Calculated properties

crystal & symmetry & case & theory & remark & result & experimental value \\
\hline
ZnTe (zinc telluride) & P3m1 & - & r²SCAN & without LO-TO splitting & top zone-centre optical mode 203 cm-1 & ZnTe (zinc blende, F-43m): highest zone-centre phonon = 177 cm⁻¹ (single crystal, 300 K, off-resonance Raman) \\
Mn2CoGe & F-43m & +1.5% uniaxial strain along [001] & CHGNet 0.3.0 (machine-learned potential) & - & E$_{strain}$ 0.057 meV/atom; uniaxial stress (tension positive) 0.141 GPa & - \\
KZrO$_3$ & C2/m & - & HSE & - & calculated E$_g$ 4.88 eV & - \\
LaNiSi2 & R3m & - & GGA-PBEsol & - & resistivity–mean free path product in the basal plane 15.76 10⁻¹⁶ Ω m²; ρλ figure of merit for c-axis transport 22.77 10⁻¹⁶ Ω m² & - \\
CsTlIn$_2$I$_4$ & P2/m & +1% uniaxial strain along [010] & SCAN0 & - & calculated lowest direct bandgap 3.564 eV & - \\
MnZn3N & P4/mmm & - & HSE & - & DOS within ~0.4 eV of E$_F$ 0.254 states/eV per atom; spin polarisation near the Fermi level 1.25 %; maximum local spin moment 3.822 Bohr magnetons & - \\
Hf$_2$In$_2$N & R$\bar{3}$m & at 12 GPa & GGA-PBEsol & - & frequency of the lowest Γ-point optical mode (negative values denote imaginary frequencies) 56.04 cm-1 & - \\
CaMg2H6 & P4/mmm & - & GGA-PBEsol & - & hole effective mass m$_h$* harmonically averaged over directions 0.530 m_e; Voigt–Reuss–Hill shear modulus 24.23 GPa; E$_{VRH}$ 61.62 GPa; second-order elastic constant C$_{11}$ 88.35 GPa; second-order elastic constant C$_{12}$ 7.60 GPa & - \\
ordered Mg$_{0.2}$Zn$_{0.8}$S & I$\bar{4}$m2 & - & r²SCAN+rVV10 & - & formation energy -1.15 eV per atom & - \\
WRuIr$_2$ & Ama2 & - & mTASK & doubtful & DOS within ~0.2 eV of E$_F$ 0.349 states/eV per atom & - \\
AlSiTe & R$\bar{3}$m & +1.5% shear strain between [1-100] and [0001] & r²SCAN+rVV10 & - & E$_{strain}$ 0.236 meV/atom; τ$_{shear}$ 0.197 GPa & - \\
Mg$_2$CdZnO$_4$ & R$\bar{3}$m & at 15 GPa & LDA (VWN) & - & calculated E$_g$ 2.15 eV & - \\